Simulation summary

vdW-DF run on TiTa8 (No. 139), (100) surface plane, 9.8 Å film (remark: doubtful: it includes the strain energy of another functional's geometry) finished: E_surf = 2.51 J/m²
r2SCAN+rVV10 run on Ag2PbMnCl6 (No. 148), (11-20) surface plane, 13.3 Å film finished: magnetic moment = 0.50 μ_B/atom
revPBE0 run on ErAgW2O8 (C2/m), Mo substituting for W (4-fold site), 1 in 4 finished: total magnetic moment per cell = 6 Bohr magnetons, maximum spin magnetic moment on a single atom = 2.958 Bohr magnetons
r2SCAN run on 2H-silicon carbide (No. 186) finished: volume = 10.3 Å3/atom [lab value: volume 10.34 Å³/atom (diffraction)]
optPBE-vdW run on Ti3Co (No. 12) finished: calculated bandgap = 0.00 eV [lab value: Ti3Co (phase not stated): band gap 0 eV (a metal, no gap)]
PBEsol run on FeW3 (No. 225), (110) surface plane, 4.4 Å film finished: E_surf = 3.11 J/m²
LDA run on Pb3Hg3SeTe4S (Cm) (remark: doubtful: it includes the strain energy of another functional's geometry) finished: formation energy from the elements = -0.18 eV/atom
r2SCAN run on elpasolite Cs2NaUCl6 finished: magnetic moment = 0.30 μ_B/atom
HISS run on HfNi2Si2 (P4/nmm), (100) surface, 3.7 Å film finished: work function = 4.53 eV
PBEsol run on Ba2Pb2Hf3ZrO12 (No. 115) finished: electron effective mass m* = 0.36 mₑ
HSEsol run on TiCu8 (No. 139), (100) surface plane, 7.7 Å film (remark: doubtful: it includes the strain energy of another functional's geometry) finished: E_surf = 1.70 J/m²
PBEsol run on SrAl (Cmcm), neutral Al vacancy (4-fold site), 32-atom cell finished: average DOS within approximately ±0.4 eV of the Fermi level = 0.716 states/eV per atom
MACE-MPA-0 (machine-learned potential) run on Nb8V2Mo (C2/m), (100) surface, 15.1 Å film finished: E_surf = 2.27 J/m²
rigid-ion Morse (force field) run on double perovskite MgNd2TiO6 finished: bulk modulus K = 140 GPa
PBEsol run on Ag2HfS2Te (C2/m) finished: volume = 24.4 Å3/atom
HSE06 run on AgCu9 (No. 12), (010) surface plane, 3.6 Å film finished: average DOS within approximately ±0.2 eV of the Fermi level = 0.281 states/eV per atom
r2SCAN run on ordered AlP0.5As0.5 (No. 166), Sb substitutional on As, 5.56% Sb finished: unit-cell parameter a = 3.636 Å, lattice constant c = 36.20 Å, doped-site bond distance d_avg, averaged over the 6 nearest neighbours = 2.787 Å, relative change in volume per atom = 0.942 %
SOGGA run on Mg2La8In (No. 12), (001) surface plane, 7.6 Å film finished: average DOS within approximately ±0.2 eV of the Fermi level = 1.387 states/eV per atom
SCAN+rVV10 run on AgAlSe2 (silver aluminum selenide) (No. 115), neutral Ag on the Se site, 32-atom cell, from the pure elements (remark: doubtful: it includes the strain energy of another functional's geometry) finished: E_form = 3.54 eV
HSE06 run on SrWO4 (Cmc21) finished: calculated min. direct gap = 3.901 eV
PBEsol run on Au2Zn3Sn2 (P63/mmc), Cd substituting for Au (11-fold site), 1 in 12 finished: average DOS within approximately ±0.4 eV of the Fermi level = 0.327 states/eV per atom
PBEsol run on BaLaMn2S5 (No. 123), P substitutional on S (site 2 of 2), 1 in 20 (remark: not the ground state) finished: substitution energy = 1.77 eV
r2SCAN run on TiTaWRu (No. 99), neutral missing Ti atom, 32-atom cell finished: average DOS within approximately ±0.4 eV of the Fermi level = 0.635 states/eV per atom
vdW-DF-cx run on alpha-silver gallium oxide (No. 166), Mo substitutional on Ga, 1 in 7 (remark: doubtful: it includes the strain energy of another functional's geometry) finished: substitution energy = 1.59 eV